Crystal & Symmetry & Case & Method & Volume [Å³/atom] & measured \\
\hline
chalcopyrite CuGaSe2 & I-42d & - & PBEsol & 21 & volume 21.76 Å³/atom (293 K, diffraction) \\
trigonal Al3PSb2 & P3m1 & - & LAK & 27 & - \\
monoclinic hafnium trisulphide (HfS3) & P21/m & -4.5% uniaxial strain parallel to [010] & r²SCAN+rVV10 & 20 & - \\
monoclinic K2NaGaI4 & P2/m & - & PET-OMat-S (machine-learned potential) & 41 & - \\
rhombohedral ordered Cd0.4Zn0.6S0.6Se0.4 & R3m & - & Stillinger-Weber (force field) & 23 & - \\
tetragonal Pt2Ge & I4/mmm & - & PBEsol & 16 & - \\
cubic copper(I) arsenide (Cu3As) & Pm-3m & - & PBEsol & 23 & Cu3As (P-3c1): volume 13.48 Å³/atom (diffraction) \\
tetragonal Ag8Ge & I4/mmm & - & PBEsol & 17 & - \\
orthorhombic TiCoNiZn & F222 & - & HSE06 & 12 & - \\
tetragonal Hf3C2N & I4/mmm & - & PET-OMAD-S (machine-learned potential) & 12 & - \\
zinc-blende indium monophosphide & F-43m & -1% equibiaxial strain in (110) & Vashishta (force field) & 25 & unstrained InP (F-43m): volume 25.03 Å³/atom (diffraction) \\
orthorhombic HfNb2C2 & Immm & - & HSE06 & 14 & - \\
cubic titanium(III) nitride (TiN) & F-43m & - & GFN1-xTB (tight binding) & 10 & TiN (Fm-3m): volume 9.51 Å³/atom (diffraction) \\
tetragonal MgAg2SnSe4 & I-42m & - & CAM-B3LYP & 28 & - \\
monoclinic MoAu & P21/m & - & HSE06 & 17 & - \\
cubic Y3AlN & Pm-3m & - & HSE06 & 22 & - \\
CsIrTe2 & R-3m & - & PBEsol & 30 & - \\
tetragonal SrNiSi & P4/nmm & -0.5% equibiaxial strain in (001) & HSE06 & 23 & - \\
tetragonal magnesium selenate (MgSeO4) & I-4 & - & HSE06 & 19 & - \\
tetragonal germanium carbide (GeC) & P42/mnm & - & PBEsol & 12 & - \\
hexagonal CaCd5 & P6/mmm & - & PBEsol & 23 & - \\
rhombohedral TiCuAl2 & R3m & - & PET-OMat-S (machine-learned potential) & 15 & - \\
MnFe & P4/mmm & - & LDA & 10 & - \\
tetragonal WNbSi2 & P4mm & - & AM05 & 14 & - \\
rhombohedral Cs4ZnSb2 & R-3m & - & PBEsol+SOC & 51 & - \\
Mg2Sc2Cu & I4/mmm & -1% uniaxial strain along [100] & SevenNet-0 (machine-learned potential) & 21 & - \\
tetragonal manganous sulfide (MnS) & I-4m2 & - & LAK & 22 & MnS (F-43m): volume 21.95 Å³/atom (diffraction) \\
tetragonal VMo7 & P4/mmm & - & HSE06 & 15 & - \\
monoclinic In2AlP3 & Cm & - & PBEsol & 20 & - \\
monoclinic GeAsSe & C2/m & - & HSE06+D3(BJ) & 23 & GeAsSe (Pnna): volume 24.94 Å³/atom (diffraction) \\
tetragonal VNbO5 & P4/nmm & - & vdW-DF2 & 15 & - \\
B2AsSb & P-4m2 & - & PBEsol & 16 & - \\